Simulation summary

Ti4PbSiN2 (P-6m2); PET-OMat-S (machine-learned potential); V/N 14 Å³ per atom
C$_{48}$H$_{20}$Cl$_{4}$ (P-1), P = 2 GPa; rVV10; V/N 9 Å³ per atom; vs experiment: C48H20Cl4 (P-1) at ambient pressure: volume = 10.75 Å³/atom (200 K, diffraction)